Simulation summary

Compound; Symmetry; Case; Method; Remark; Result; experiment
β-Y₅Mg₂₄; -; -; r2SCAN; -; magnetic moment 0.00 μB/atom; -
AgAuSe₂; C2/m; -; r²SCAN+rVV10; -; theoretical band gap 0.00 eV; -
Ca5Tb4Ge10; Amm2; -; r2SCAN; 4f moments left out; "largest atomic moment 0.06 μB; magnetisation 0.02 T; size of the spin polarisation at Fermi level 1 %"; -
Nd₃ZnAlO₇; P6₃; -; r2SCAN; -; formation energy -3.20 eV/atom; -
Te₂S; C2; -; r²SCAN+rVV10; -; magnetic moment 0.00 μB/atom; -
titanite-type CaSi₂O₅; C2/c; -; r²SCAN+rVV10; -; "shear modulus 68 GPa; Young's modulus 183 GPa"; -
Li₂PtSn; F4̄3m; (110) face; r2SCAN; -; surface energy 0.89 J/m2; -
Cu₂SiF₆; I4/m; -; r²SCAN+U; -; density 3.84 g/cm³; -
Ti₂Al₂N; P3̄m1; (011̄2) face; PBEsol; -; surface energy 1.39 J/m2; -
Mg₁₁CdZn₁₂O₂₄; P3̄m1; -; r²SCAN+rVV10; -; volume 9.6 Å³/atom; -
Ba₃Ca₄H₁₂Cl₂; P6̄; (112̄0) face; r2SCAN; -; surface energy 0.43 J/m2; -
TaPd6Cu2; P-31m; -; r2SCAN; -; volume 14.5 Å³/atom; -
SrCaO₂; R3̄m; -; G₀W₀@r²SCAN (with r²SCAN's spin-orbit coupling added); -; "theoretical least direct gap by G0W0 with spin-orbit coupling 6.15 eV; theoretical excess of the least direct gap over the band gap by G0W0 with spin-orbit coupling 0.28 eV"; -
LiAg₃O₄; P2₁/c; -; r2SCAN; -; "shear modulus 25 GPa; Young's modulus 66 GPa"; -
alpha-PbO2-type GeO2; Pbcn; -; r2SCAN; -; electronic permittivity by r2SCAN 4.08; GeO2 (P42/mnm): electronic permittivity 4.1 (in the basal plane)
LiInS₂; I4₁/amd; -; r2SCAN; -; magnetic moment 0.00 μB/atom; -
CaAs₂O₆; P3̄1m; -; HSE06; -; theoretical band gap 5.85 eV; -
Ni2IrGe3; Cmmm; -; r2SCAN; -; formation energy -0.22 eV/atom; -
TiNb₃Re₂B₄; Amm2; (120) face; LDA; -; surface energy 3.86 J/m2; -
In₂SiO₅; P1̄; -; r²SCAN+rVV10; -; "shear modulus 67 GPa; Young's modulus 172 GPa"; -
Na₂MgSn; P6₃/mmc; -; r2SCAN; -; "density 2.85 g/cm³; energy above competing phases -39 meV/atom; cohesive energy 2.07 eV/atom"; -
Fe₄SnSb₃; Amm2; -; r2SCAN; the magnetic order is undecided; "largest atomic moment 2.91 μB; magnetisation 0.75 T; size of the spin polarisation at Fermi level 13 %; lead of parallel spins over the best other order 1 meV per magnetic atom"; -
AgAlSn₂S₄; P2₁/c; -; r²SCAN+rVV10; -; "shear modulus 19 GPa; Young's modulus 48 GPa"; -
VTe4; P4/mcc; -; r²SCAN+rVV10; -; "density 6.32 g/cm³; energy above competing phases 88 meV/atom; cohesive energy 3.20 eV/atom"; -